When platinum monogermanide (PtGe) (space group P4/nmm) is calculated with mBEEF, the volume is 15.5 Å^3/atom. Experimentally, PtGe (Pnma) has a volume of 16.14 Å³/atom (diffraction).
When aluminum arsenate (AlAsO4) (space group I-4) is calculated with MACE-MPA-0 (machine-learned potential), the Hill shear modulus is 17.60 GPa, the Hill-averaged Young's modulus is 41.54 GPa, the C11 is 57.24 GPa, the C12 is -13.10 GPa, the C13 is 15.98 GPa and the C33 is 47.90 GPa.
When radium cadmium arsenide (RaCd2As2) (space group P-3m1) is calculated with SCAN, the volume is 28.5 Å^3/atom.
When intermetallic Cd2ScZn (space group F-43m) is calculated with DFT (LDA), the DOS within ~0.2 eV of E_F is 0.354 states/eV per atom and the average electron speed at the Fermi level is 6.954 10⁵ m/s.
We ran optB86b-vdW on intermetallic Ir4Cu3 (space group R3) (under 5 GPa) and found that its DOS within ~0.2 eV of E_F is 0.967 states/eV per atom.
We ran DFT-HSE06 on rubidium cerium sulfide (RbCeS2) (space group R-3m) and found that its largest local spin magnetic moment μ_spin is 0.985 Bohr magnetons.
When indium tin iodide (In2SnI4) (space group C2/m) is calculated with DFT-PBEsol, the formation energy from the elements is -0.59 eV/atom.
When zirconium gallium nitride (Zr4GaN3) (space group Pm-3m) is calculated with DFT (LDA) (remark: without LO-TO splitting), the highest-frequency Γ mode without LO–TO splitting is 436 cm⁻¹.
When Ge2NbSb2Zr (space group P4mm) (-1% (001) biaxial strain) is calculated with DFT-PBEsol, the volume is 19.3 Å^3/atom.
We ran N12 on yttrium scandium nitride (YScN2) (space group Pmmn) and found that its bulk modulus B is 188 GPa.
When CaGeS4Tl2 (space group I-42m) is calculated with r2SCAN+SOC, the theoretical band-gap energy is 1.12 eV.
We ran PET-OMAD-S+D3(BJ) (machine-learned potential) on N4Si2Zr (space group R3m) and found that its volume is 10.0 Å^3/atom.
When intermetallic VMnGa (space group I4mm) is calculated with LAK, the DOS within ~0.2 eV of E_F is 0.910 states/eV per atom and the average electron speed at the Fermi level is 2.574 10⁵ m/s.
We ran vdW-DF3-opt2 on BaFSi (space group R-3m) and found that its formation energy from the elements is -2.15 eV/atom.
We ran DFT-r2SCAN on ordered RbLi2P0.5Sb0.5 (space group Pmm2) and found that its lowest optical phonon frequency at Γ (imaginary shown as negative) is 38.63 cm⁻¹.
We ran DFT-PBEsol on Ti2Co2Al (space group Immm) and found that its theoretical band-gap energy is 0.00 eV.
We ran LDA (VWN) on intermetallic Y2Ru2Zn (space group Immm) and found that its DOS within ~0.2 eV of E_F is 0.875 states/eV per atom.
When intermetallic Ti3Mo3Al2 (space group Pmm2) is calculated with DFT-PBEsol (remark: without LO-TO splitting), the highest-frequency Γ mode without LO–TO splitting is 346 cm⁻¹.
When francium silver gallium fluoride (Fr2AgGaF6) (space group Fm-3m) is calculated with DFT-r2SCAN (remark: without LO-TO splitting), the highest-frequency Γ mode without LO–TO splitting is 500 cm⁻¹.
We ran DFT-HSE06 on strontium lanthanum titanium oxide (SrLa2TiO6) (space group C2/m) and found that its theoretical lowest direct band-gap energy E_dir is 4.880 eV.
When La2SnSe (space group P4/mmm) is calculated with MACE-MPA-0 (machine-learned potential), the lowest optical phonon frequency at Γ (imaginary shown as negative) is 58.90 cm⁻¹.
When Co2PtNiAlSi (space group I212121) (-1% biaxial strain in the (100) plane) is calculated with DFT-r2SCAN, the d_max from Al to its first coordination shell is 2.432 Å and the strain along the (100) plane normal is 1.008 %.
When ordered HfS2Br0.5Cl1.5 (space group P1) is calculated with r2SCAN+D3(BJ), the volume is 24.1 Å^3/atom.
When ordered Rb0.75K0.25H (space group Pm-3m) is calculated with DFT-r2SCAN, the directionally averaged hole effective mass (harmonic mean) is 0.949 m_e.
We ran vdW-DF3-opt2 on barium magnesium oxide (BaMgO2) (space group P4/nmm) and found that its average electron effective mass is 0.51 m_e.
We ran PET-OMAD-S (machine-learned potential) on intermetallic La2PdCu (space group Amm2) (remark: doubtful: it relaxed to a cell whose proportions differ from the given one's by over 8%) and found that its lowest optical phonon frequency at Γ (imaginary shown as negative) is 82.06 cm⁻¹.
When M-fergusonite lutetium niobate is calculated with DFT-HSE06, the theoretical lowest direct band-gap energy E_dir is 5.326 eV.
When B2NP (space group P-4m2) is calculated with vdW-DF3-opt2 (remark: without LO-TO splitting), the highest-frequency Γ mode without LO–TO splitting is 902 cm⁻¹.
We ran BEEF-vdW on intermetallic TiRh3 (space group Pm-3m) (+1.5% uniaxial deformation along [111]) and found that its lowest optical phonon frequency at Γ (imaginary shown as negative) is 155.9 cm⁻¹.
We ran DFT (LDA) on BaPdP (space group P63/mmc) and found that its formation energy from the elements is -0.99 eV/atom.
When Na2AuH5 (space group I4mm) is calculated with DFT-HSE06, the formation energy from the elements is -0.10 eV/atom.
When AsAtS (space group P21/m) is calculated with DFT-r2SCAN, the volume is 32.7 Å^3/atom.